monoclinic O2Zr by r2SCAN meta-GGA => average volume per atom 12 Å^3/atom [experiment: volume 11.74 Å³/atom (diffraction)]
Gd3InN [Pm-3m] by r2SCAN meta-GGA => maximum atom-resolved spin moment 6.929 μ_B
AgCuPtZn [Pmm2], (110) slab, film thickness 8.9 Å by r2SCAN meta-GGA => nearest-neighbor distance averaged over all atoms 2.602 Å, slab thickness d between the centres of the outermost atoms 7.072 Å, shortest interatomic distance 2.554 Å
epsilon-Ag3Sn by DFT (PBEsol) => formation enthalpy -0.1 eV per atom [experiment: formation enthalpy -16.7 kJ/mol (ε, 298 K, nominal composition Ag0.744Sn0.256, tin solution calorimetry)]
Mo4S5Se3 [P3m1], neutral S vacancy (site 5 of 5), 36-atom cell by rev-vdW-DF2 => mean outward NN displacement Δr around the defect 0.004 Å, maximum atomic displacement in the host lattice 0.086 Å
rock-salt ClCs, (001) slab, film thickness 3.5 Å by DFT (PBEsol) => nearest-neighbor distance averaged over all atoms 3.450 Å, slab thickness d between the centres of the outermost atoms 0.000 Å, shortest interatomic distance 3.450 Å
WMoN2 [P3m1] by PW91 => density of states N(E) averaged over approximately EF ± 0.4 eV 0.374 states/eV per atom
orthorhombic MnP [Pnma], (001) surface, 11.7 Å film by MS2 => E_vac − EF 5.0 eV
Sc3In2GaN6 [C2/m] by r2SCAN meta-GGA (remark: doubtful: the cell and its end members may not have kept one structure) => energy relative to the composition-weighted average of ScInN2 and ScGaN2 in their P4/mmm forms 3.775 meV atom⁻¹
3R graphite (C) by DFT-LDA (remark: doubtful: the pseudopotential, basis or grid may have caused an error) => average volume per atom 8 Å^3/atom [experiment: volume 8.74 Å³/atom (diffraction)]
NaLaZnCd3P4 [Pm] by HSE06@PBE => calculated band gap 1.3 eV
Ba2Sn [Pnma], (010) surface, 11.4 Å film by DFT (PBE) => nearest-neighbor distance averaged over all atoms 3.475 Å, slab thickness d between the centres of the outermost atoms 9.339 Å, shortest interatomic distance 3.418 Å